crystal  space group  method  volume [Å³/atom]  experiment
Heusler ScCu2Ga  -  DFT-r2SCAN  14.4  volume = 14.59 Å³/atom (diffraction)
La5Sc4Au4  I4/m  DFT-r2SCAN  27.2  -
CaYIn2  P4/mmm  DFT-r2SCAN  27.2  -
Rb3MgBr5  I4/mcm  r²SCAN+rVV10  34.5  -
Ba2LuWO6  R-3m  r²SCAN+U  14.6  -
Pt7InP2  I4/mmm  DFT-r2SCAN  15.7  -
Li4US4  C2/m  DFT-r2SCAN  20.8  -
Sc5Bi3N  P63/mcm  DFT-r2SCAN  21.3  -
Pd2InS3  P-3m1  DFT-r2SCAN  19.0  -
Sr3Sc2ZrAs6  C2/m  r²SCAN+rVV10  25.0  -
AlVAsO6  P4_2nm  r²SCAN+U  9.2  -
Rb3Sc3US8  R-3m  r²SCAN+rVV10  26.1  -